Task: estimate the DFT (r2SCAN) result for Y3ScO6 (Ia-3).
Answer: highest lattice vibrational frequency 634 cm-1, zone-center wavenumber ν_LO of the highest longitudinal mode 634 cm-1, centroid of the phonon DOS 331 cm-1, Debye temperature from the mean lattice vibrational frequency 636 K, maximum phonon gap 25 cm-1 and zero-point vibrational energy (ZPVE) 61.6 meV/atom

Task: estimate the DFT (r2SCAN) result for Ag2ZnSiSe4 (No. 82).
Answer: highest lattice vibrational frequency 416 cm-1, zone-center wavenumber ν_LO of the highest longitudinal mode 413 cm-1, centroid of the phonon DOS 156 cm-1, Debye temperature from the mean lattice vibrational frequency 299 K, maximum phonon gap 156 cm-1 and zero-point vibrational energy (ZPVE) 29.0 meV/atom

Task: estimate the r2SCAN+rVV10 result for YBi2Cu2O4Se2 (No. 139).
Answer: highest lattice vibrational frequency 576 cm-1, centroid of the phonon DOS 228 cm-1, Debye temperature from the mean lattice vibrational frequency 437 K, maximum phonon gap 0 cm-1, zero-point vibrational energy (ZPVE) 42.4 meV/atom and constant-volume specific heat (Cv, 298 K) 0.282 kJ/(kg K)
Experimentally, it has a Debye temperature of 239 K (from the low-temperature heat capacity, on a polycrystal).

Q: What does DFT (r2SCAN) give for Ag2CuPS4 (No. 82)?
A: The highest lattice vibrational frequency is 510 cm-1, the zone-center wavenumber ν_LO of the highest longitudinal mode is 507 cm-1, the centroid of the phonon DOS is 207 cm-1, the Debye temperature from the mean lattice vibrational frequency is 397 K, the maximum phonon gap is 87 cm-1 and the zero-point vibrational energy (ZPVE) is 38.4 meV/atom.

Q: What does DFT (r2SCAN) give for KSmHP3O10 (P-1)?
A: The highest lattice vibrational frequency is 2866 cm-1, the zone-center wavenumber ν_LO of the highest longitudinal mode is 2866 cm-1, the centroid of the phonon DOS is 557 cm-1, the Debye temperature from the mean lattice vibrational frequency is 1068 K, the maximum phonon gap is 1493 cm-1 and the zero-point vibrational energy (ZPVE) is 103.5 meV/atom.

Task: estimate the r2SCAN+U result for alpha-Sr2VO4.
Answer: highest lattice vibrational frequency 777 cm-1, zone-center wavenumber ν_LO of the highest longitudinal mode 682 cm-1, centroid of the phonon DOS 303 cm-1, Debye temperature from the mean lattice vibrational frequency 581 K, maximum phonon gap 0 cm-1 and zero-point vibrational energy (ZPVE) 56.3 meV/atom

Q: What does r2SCAN+rVV10 give for Cs2Ag2TiS4 (P42/mcm)?
A: The highest lattice vibrational frequency is 431 cm-1, the centroid of the phonon DOS is 165 cm-1, the Debye temperature from the mean lattice vibrational frequency is 317 K, the maximum phonon gap is 92 cm-1, the zero-point vibrational energy (ZPVE) is 30.8 meV/atom and the constant-volume specific heat (Cv, 298 K) is 0.317 kJ/(kg K).

Task: estimate the r2SCAN+rVV10 result for Ag2PtF6 (R-3).
Answer: highest lattice vibrational frequency 604 cm-1, zone-center wavenumber ν_LO of the highest longitudinal mode 604 cm-1, centroid of the phonon DOS 251 cm-1, Debye temperature from the mean lattice vibrational frequency 481 K, maximum phonon gap 233 cm-1 and zero-point vibrational energy (ZPVE) 46.7 meV/atom

Q: What does r2SCAN+U give for MnFe(PO4)2 (No. 31)?
A: The highest lattice vibrational frequency is 1208 cm-1, the zone-center wavenumber ν_LO of the highest longitudinal mode is 1205 cm-1, the centroid of the phonon DOS is 493 cm-1, the Debye temperature from the mean lattice vibrational frequency is 946 K, the maximum phonon gap is 218 cm-1 and the zero-point vibrational energy (ZPVE) is 91.7 meV/atom.

Q: What does DFT (r2SCAN) give for AlN (No. 216)?
A: The highest lattice vibrational frequency is 911 cm-1, the zone-center wavenumber ν_LO of the highest longitudinal mode is 911 cm-1, the centroid of the phonon DOS is 532 cm-1, the Debye temperature from the mean lattice vibrational frequency is 1021 K, the maximum phonon gap is 53 cm-1 and the zero-point vibrational energy (ZPVE) is 99.0 meV/atom.
In experiments on it, the zone-centre LO phonon is 902 cm⁻¹ (zincblende). In experiments on AlN (hexagonal, P63mc), the Debye temperature is 950 K (from elastic constants, from polycrystalline elastic constants).

Q: What does DFT (r2SCAN) give for NbCrSi (P-62m)?
A: The highest lattice vibrational frequency is 478 cm-1, the centroid of the phonon DOS is 255 cm-1, the Debye temperature from the mean lattice vibrational frequency is 489 K, the maximum phonon gap is 59 cm-1, the zero-point vibrational energy (ZPVE) is 47.4 meV/atom and the constant-volume specific heat (Cv, 298 K) is 0.377 kJ/(kg K).

Task: estimate the DFT (r2SCAN) result for KH2PO4 (No. 43).
Answer: highest lattice vibrational frequency 2638 cm-1, zone-center wavenumber ν_LO of the highest longitudinal mode 2638 cm-1, centroid of the phonon DOS 730 cm-1, Debye temperature from the mean lattice vibrational frequency 1400 K, maximum phonon gap 1082 cm-1 and zero-point vibrational energy (ZPVE) 135.7 meV/atom
Experimentally, KH2PO4 (I-42d) has a Debye temperature of 237 K (from elastic constants).

Q: What does r2SCAN+rVV10 give for CsLuS2 (No. 166)?
A: The highest lattice vibrational frequency is 297 cm-1, the zone-center wavenumber ν_LO of the highest longitudinal mode is 297 cm-1, the centroid of the phonon DOS is 156 cm-1, the Debye temperature from the mean lattice vibrational frequency is 300 K, the maximum phonon gap is 41 cm-1 and the zero-point vibrational energy (ZPVE) is 29.1 meV/atom.

Task: estimate the r2SCAN+rVV10 result for stannite-type Cu2CdGeTe4 (remark: may be too low, without LO-TO splitting).
Answer: highest lattice vibrational frequency 232 cm-1

Task: estimate the r2SCAN+rVV10 result for SnSe (No. 87).
Answer: highest lattice vibrational frequency 216 cm-1 and zone-center wavenumber ν_LO of the highest longitudinal mode 210 cm-1

Task: estimate the DFT (r2SCAN) result for EuNi2As2 (No. 139).
Answer: highest lattice vibrational frequency 239 cm-1, centroid of the phonon DOS 146 cm-1, Debye temperature from the mean lattice vibrational frequency 280 K, maximum phonon gap 0 cm-1, zero-point vibrational energy (ZPVE) 27.2 meV/atom and constant-volume specific heat (Cv, 298 K) 0.283 kJ/(kg K)

Task: estimate the r2SCAN+rVV10 result for tetradymite-type Bi2Te2Se (R-3m).
Answer: highest lattice vibrational frequency 160 cm-1, zone-center wavenumber ν_LO of the highest longitudinal mode 158 cm-1, centroid of the phonon DOS 89 cm-1, Debye temperature from the mean lattice vibrational frequency 171 K, maximum phonon gap 0 cm-1 and zero-point vibrational energy (ZPVE) 16.6 meV/atom

Q: What does r2SCAN+rVV10 give for K2NaBP2 (No. 12)?
A: The highest lattice vibrational frequency is 1177 cm-1, the zone-center wavenumber ν_LO of the highest longitudinal mode is 1177 cm-1, the centroid of the phonon DOS is 230 cm-1, the Debye temperature from the mean lattice vibrational frequency is 441 K, the maximum phonon gap is 621 cm-1 and the zero-point vibrational energy (ZPVE) is 42.7 meV/atom.

Task: estimate the DFT (r2SCAN) result for Ba3Ho2Cu2PtO10 (No. 12).
Answer: highest lattice vibrational frequency 653 cm-1, zone-center wavenumber ν_LO of the highest longitudinal mode 641 cm-1, centroid of the phonon DOS 286 cm-1, Debye temperature from the mean lattice vibrational frequency 549 K, maximum phonon gap 0 cm-1 and zero-point vibrational energy (ZPVE) 53.2 meV/atom

Q: What does DFT (r2SCAN) give for Tm2Ni2Al (Immm)?
A: The highest lattice vibrational frequency is 318 cm-1, the centroid of the phonon DOS is 150 cm-1, the Debye temperature from the mean lattice vibrational frequency is 287 K, the maximum phonon gap is 51 cm-1, the zero-point vibrational energy (ZPVE) is 27.8 meV/atom and the constant-volume specific heat (Cv, 298 K) is 0.245 kJ/(kg K).

Task: estimate the DFT (r2SCAN) result for Al4SnS7 (No. 7).
Answer: highest lattice vibrational frequency 527 cm-1, zone-center wavenumber ν_LO of the highest longitudinal mode 527 cm-1, centroid of the phonon DOS 264 cm-1, Debye temperature from the mean lattice vibrational frequency 507 K, maximum phonon gap 22 cm-1 and zero-point vibrational energy (ZPVE) 49.2 meV/atom

Task: estimate the DFT (r2SCAN) result for Zn3As2O6 (No. 55).
Answer: highest lattice vibrational frequency 812 cm-1, centroid of the phonon DOS 336 cm-1, Debye temperature from the mean lattice vibrational frequency 644 K, maximum phonon gap 82 cm-1, zero-point vibrational energy (ZPVE) 62.5 meV/atom and constant-volume specific heat (Cv, 298 K) 0.482 kJ/(kg K)

Task: estimate the r2SCAN+rVV10 result for BaCaZnP2 (No. 36).
Answer: highest lattice vibrational frequency 341 cm-1, zone-center wavenumber ν_LO of the highest longitudinal mode 341 cm-1, centroid of the phonon DOS 171 cm-1, Debye temperature from the mean lattice vibrational frequency 328 K, maximum phonon gap 0 cm-1 and zero-point vibrational energy (ZPVE) 31.8 meV/atom

Q: What does DFT (r2SCAN) give for face-centered cubic Al?
A: The highest lattice vibrational frequency is 348 cm-1, the centroid of the phonon DOS is 231 cm-1, the Debye temperature from the mean lattice vibrational frequency is 443 K, the maximum phonon gap is 0 cm-1, the zero-point vibrational energy (ZPVE) is 42.9 meV/atom and the constant-volume specific heat (Cv, 298 K) is 0.829 kJ/(kg K).
As measured, it has a Debye temperature of 398 K (calorimetric, fitted to heat capacity curve).

Task: estimate the DFT (r2SCAN) result for BaCN2 (R-3m).
Answer: highest lattice vibrational frequency 2149 cm-1 and zone-center wavenumber ν_LO of the highest longitudinal mode 2149 cm-1

Q: What does DFT (r2SCAN) give for TbVO4 (I41/amd)?
A: The highest lattice vibrational frequency is 971 cm-1, the zone-center wavenumber ν_LO of the highest longitudinal mode is 968 cm-1, the centroid of the phonon DOS is 385 cm-1, the Debye temperature from the mean lattice vibrational frequency is 738 K, the maximum phonon gap is 266 cm-1 and the zero-point vibrational energy (ZPVE) is 71.6 meV/atom.

Task: estimate the DFT (r2SCAN) result for CaScAlSiO6 (No. 14).
Answer: highest lattice vibrational frequency 1044 cm-1, centroid of the phonon DOS 449 cm-1, Debye temperature from the mean lattice vibrational frequency 861 K, maximum phonon gap 95 cm-1, zero-point vibrational energy (ZPVE) 83.5 meV/atom and constant-volume specific heat (Cv, 298 K) 0.723 kJ/(kg K)

Q: What does DFT (r2SCAN) give for Cs2ZrF6 (No. 164)?
A: The highest lattice vibrational frequency is 570 cm-1, the centroid of the phonon DOS is 204 cm-1, the Debye temperature from the mean lattice vibrational frequency is 392 K, the maximum phonon gap is 209 cm-1, the zero-point vibrational energy (ZPVE) is 38.0 meV/atom and the constant-volume specific heat (Cv, 298 K) is 0.424 kJ/(kg K).

Q: What does DFT (r2SCAN) give for YCoC (No. 131) (remark: may be too low, without LO-TO splitting)?
A: The highest lattice vibrational frequency is 853 cm-1.

Q: What does DFT (r2SCAN) give for NaHF2 (No. 58)?
A: The highest lattice vibrational frequency is 1967 cm-1, the zone-center wavenumber ν_LO of the highest longitudinal mode is 1967 cm-1, the centroid of the phonon DOS is 510 cm-1, the Debye temperature from the mean lattice vibrational frequency is 978 K, the maximum phonon gap is 543 cm-1 and the zero-point vibrational energy (ZPVE) is 94.8 meV/atom.

Q: What does r2SCAN+U give for NiInGaF6 (No. 149)?
A: The highest lattice vibrational frequency is 519 cm-1, the zone-center wavenumber ν_LO of the highest longitudinal mode is 513 cm-1, the centroid of the phonon DOS is 259 cm-1, the Debye temperature from the mean lattice vibrational frequency is 496 K, the maximum phonon gap is 29 cm-1 and the zero-point vibrational energy (ZPVE) is 48.1 meV/atom.

Q: What does r2SCAN+U give for BiNi2FeO6 (No. 146)?
A: The highest lattice vibrational frequency is 631 cm-1, the zone-center wavenumber ν_LO of the highest longitudinal mode is 612 cm-1, the centroid of the phonon DOS is 340 cm-1, the Debye temperature from the mean lattice vibrational frequency is 653 K, the maximum phonon gap is 15 cm-1 and the zero-point vibrational energy (ZPVE) is 63.3 meV/atom.